compound  symmetry  method  theoretical band gap [eV]  lab value
sapphire (Al2O3)  -  DD-r²SCANH  10.23  band gap 9.25 eV (sapphire)
K2Cd3Te4  Ibam  r²SCAN+rVV10  1.93  K2Cd3Te4 (phase not stated): band gap 2.26 eV
K2As  R-3m  HSE06  0.53  -
AlYF6  R-3  r²SCAN0  11.13  -
Na2Mn2O9As2  Cm  r²SCAN+U  1.45  -
Hg3Te2Br2  I213  r²SCAN+D3  2.02  band gap 2.5 eV
Bi2BaO2F4  I4/mmm  HSE06  4.06  -
PbTl2Sb2Te5  R3m  HSE06  0.41  -